Computed values

[HSE06] BaSi2O5 (barium disilicate) in Pnma, No. 62: calculated E_gap = 6.57 eV
[HSE06] Sm2Ge2O7 (samarium pyrogermanate) in Pnma, No. 62 (remark: 4f levels left out): calculated E_gap = 5.67 eV
[HSE06] KBi7Cu7RuO8Se8 in Pm, No. 6: calculated E_gap = 0.78 eV
[HSE06] NbSiO4 in I41/amd, No. 141: calculated E_gap = 2.25 eV
[HSE06] Ba5Ta4O15 in C2/m, No. 12: calculated E_gap = 4.66 eV; vs experimental value: Ba5Ta4O15 (layered perovskite type, P-3m1): band gap 3.9 eV (powder)
[DD-r2SCANH with spin-orbit coupling] Li8Ba3Sr3Si4N12 in P2, No. 3: calculated E_gap = 3.54 eV
[HSE06] ZnBeTe2 in Pna21, No. 33: calculated E_gap = 2.78 eV
[evGW0] InAlP2 in Pna21: calculated E_gap = 2.83 eV; vs experimental value: In0.5Al0.5P (zincblende random alloy, F-43m): smallest direct gap 2.6 eV (film, low-temperature optical absorption)
[HSE06] Sr2IrO5 in R3, No. 146: calculated E_gap = 2.05 eV
[G0W0 with spin-orbit coupling] Sr3InN3 in P63/m, No. 176: calculated E_gap = 1.07 eV
[HSE06] GdUO4 in I41/amd, No. 141: calculated E_gap = 2.61 eV
[optB86b-vdW] TaMoTe2S2 in R-3m, No. 166: calculated E_gap = 0.00 eV
[r2SCAN] LiSrLaMg3N4 in C2/m, No. 12: calculated E_gap = 1.89 eV
[r2SCAN] Gd8RhTa7O32 in C2, No. 5: calculated E_gap = 0.61 eV
[HSE06] KBiTeS in F-43m, No. 216: calculated E_gap = 1.99 eV
[HSE06] NaGdGe38Se8S32 in P-1, No. 2: calculated E_gap = 0.77 eV
[r2SCAN] CaPbSiO5 in C2/c, No. 15: calculated E_gap = 2.39 eV
[HSE06] NaLiCd2Al2F12 in P312: calculated E_gap = 7.42 eV
[DD-r2SCANH with spin-orbit coupling] Ba3Lu2O5I2 in I4/mmm, No. 139: calculated E_gap = 5.74 eV
[HSE06] monoclinic gallium oxide: calculated E_gap = 4.13 eV; vs experimental value: band gap 4.9 eV (direct)
[r2SCAN+U] Ca3Ti5O12 in R-3c: calculated E_gap = 1.47 eV
[optB86b-vdW] WSeS (tungsten sulfoselenide) in P31c, No. 159: calculated E_gap = 1.18 eV; vs experimental value: WSeS (P3m1): optical gap 1.9 eV (film, 1 layer, 0 K, photoluminescence)
[r2SCAN+U+rVV10] Cu6Al7GeO15(OH) in Pm: calculated E_gap = 0.97 eV
[G0W0 with spin-orbit coupling] Na3AuTe2Br12 in P-1, No. 2: calculated E_gap = 3.24 eV